First-principles data

With DFT (r2SCAN), we obtain for Ru₂FeSn intermetallic [No. 225] a ΔEf of -0.1 eV/atom. Calculations on magnesium scandium aluminum sulfide (MgScAlS₄) [No. 62] (spin polarization neglected) with r²SCAN+rVV10 yield a density of 2.60 g/cc and a cohesion energy of 4.90 eV/atom. Calculations on Ti₃Fe₂Rh₃Sn₃ intermetallic [No. 156] with DFT-PBEsol yield a largest site-resolved magnetic moment of 1.23 μB, a Js of 0.00 T, a magnitude of the spin polarisation P at the Fermi energy of 0.00 % and a lowest energy among non-FM spin configurations, referenced to FM of -18 meV per magnetic atom. Calculations on MgPdCu intermetallic [No. 62] with DFT (r2SCAN) yield a density of 7.40 g/cc, an energy relative to competing phases of 144 meV/atom, a cohesion energy of 3.57 eV/atom and a density of states at the Fermi energy of 0.32 per eV per atom. With DFT (r2SCAN), we obtain for RbKAgO(NO₃) [No. 2] a ΔEf of -0.9 eV/atom. Calculations on the (100) surface plane of bismuth iron oxide (Bi₅Fe₇O₁₈) [No. 5] with DFT (r2SCAN) yield a surface formation energy of 1.0 J m⁻². With r²SCAN with independent particles and HSE06's gap, where absorption reaches 1 per μm, we obtain for cesium barium titanium selenide (Cs₂BaTiSe₅) [No. 4] (gap: HSE06, wavelength: 589, thickness: 500) (remark: 0.33 eV above the gap) a photon energy at α = 1 × 10⁴ cm⁻¹ of 1.60 eV. When CuB2O4 (I-42d) is measured, the density is 3.859 g/cm³ (298 K). With r²SCAN+U, we obtain for CuB2O4 [I41/amd] a density of 3.48 g/cc and an energy relative to competing phases of 139 meV/atom. Calculations on NaZnBi intermetallic [No. 186] with r²SCAN+rVV10 yield a density of 6.86 g/cc, an energy relative to competing phases of -9 meV/atom, a cohesion energy of 2.06 eV/atom and a density of states at the Fermi energy of 0.02 per eV per atom. Calculations on aluminum niobium vanadium telluride (Al₂NbVTe₆) [No. 2] with r²SCAN+rVV10 yield a largest site-resolved magnetic moment of 2.18 μB, a Js of 0.01 T and a lowest energy among non-FM spin configurations, referenced to FM of -1 meV per magnetic atom. In experiments on Cu2O(SeO3) (P213), the optical gap is 2.5 eV (roughly, the onset of charge-transfer excitations, at 15 K, by spectroscopic ellipsometry, on a single crystal). Calculations on copper oxoselenite (Cu₂O(SeO₃)) [No. 9] with r²SCAN+U+rVV10 yield a calculated E_gap of 1.9 eV. Calculations on AcAgPo₂ [No. 166] with r²SCAN+rVV10 yield a ΔEf of -0.9 eV/atom. With DFT (r2SCAN), we obtain for the (110) surface of Mg2Pd6Pt [P42/mnm] a surface formation energy of 1.6 J m⁻². Calculations on yttrium iron sulfide (Y₂FeS₄) [No. 36] with r²SCAN+rVV10 yield a largest site-resolved magnetic moment of 3.44 μB, a Js of 0.00 T and a lowest energy among non-FM spin configurations, referenced to FM of -10 meV per magnetic atom. Calculations on Fe₉BeAl₁₇ intermetallic [No. 123] with DFT (r2SCAN) yield a ΔEf of -0.2 eV/atom. Calculations on bismuth copper aluminum sulfide (Bi₂CuAlS₅) [No. 36] with r²SCAN+rVV10 yield a volume of 22 Å^3/atom. With r²SCAN+rVV10, we obtain for Li₅AsO [No. 33] a ΔEf of -1.3 eV/atom. Calculations on Si₃S₇ [No. 14] with r²SCAN+rVV10 yield a density of 2.15 g/cc, an energy relative to competing phases of 51 meV/atom and a cohesion energy of 4.23 eV/atom. Calculations on Li₂Hf₂IrPtAlSn [No. 160] with r²SCAN with spin-orbit coupling yield a valence-band-edge spin splitting calculated with r²SCAN of 78 meV, a r²SCAN linear spin-splitting constant α_VBM of 0.30 eV Å, a Rashba contribution to the spin texture at the valence band edge (r2SCAN) of 8 %, a single-axis spin fraction at the valence band edge in r²SCAN of 77 % and an overall weight of one spin axis in the VB-edge spin texture with the r2SCAN meta-GGA of 47 %. Calculations on OsSb2O6 [C2/c] with hybrid DFT (HSE06) yield a volume of 13 Å^3/atom. With hybrid DFT (HSE06), we obtain for C5H4 [P1] a calculated minimum direct band gap of 0.99 eV. With r²SCAN+rVV10, we obtain for tantalum iron arsenide (TaFe₂As₃) [No. 193] a ΔEf of -0.2 eV/atom. Calculations on radium rhodium copper hydride (RaRhCuH₆) [No. 59] with DFT (r2SCAN) yield a density of 6.28 g/cc and a cohesion energy of 3.09 eV/atom. Calculations on thallium osmium oxide (TlOsO₃) [No. 148] with DFT (r2SCAN) yield a ΔEf of -1.0 eV/atom. With r²SCAN+rVV10, we obtain for SnSF₂ [No. 187] a density of 4.01 g/cc and a cohesion energy of 3.92 eV/atom. With r²SCAN+DMFT at 600 K with a fixed double counting, paramagnetic, we obtain for vanadium manganese boride (V₂MnB₂) [No. 127] (double counting: fixed, bands: r2scan, kelvin: 600) a DMFT bandgap Eg in the PM phase of 0.0 eV, a m*/m_band (DMFT) of 1.23, a coefficient of the T-linear electronic heat capacity per formula unit in DMFT of 8.4 mJ/(mol K²), a DMFT long-time local moment along one axis in the paramagnetic state, maximum over sites of 0.21 μB and a largest instantaneous local magnetic moment along one axis from DMFT of 1.79 μB. Calculations on MgBe₈C₃N₂ [No. 119] with r²SCAN+rVV10 yield a ΔEf of -0.6 eV/atom. With DFT (r2SCAN), we obtain for the monoclinic lithium manganese sulfate (011) surface a surface formation energy of 0.4 J m⁻². Calculations on the (20-1) surface plane of chromium sulfide (Cr₅S₈) [No. 12] with DFT (r2SCAN) yield a work function of 5.1 eV. Calculations on Cs₆LiTl₅Sn₇ intermetallic [No. 8] with hybrid DFT (HSE06) yield a calculated minimum direct band gap of 1.32 eV and a calculated SOC-corrected band gap of 1.11 eV. With DFT (r2SCAN), we obtain for K8Os3Nb5O24 [I4/mmm] a shear modulus μ of 125 GPa and an elastic modulus of 312 GPa. With hybrid DFT (HSE06), we obtain for cobalt gold oxide (Co₃AuO₆) [No. 10] a volume of 12 Å^3/atom.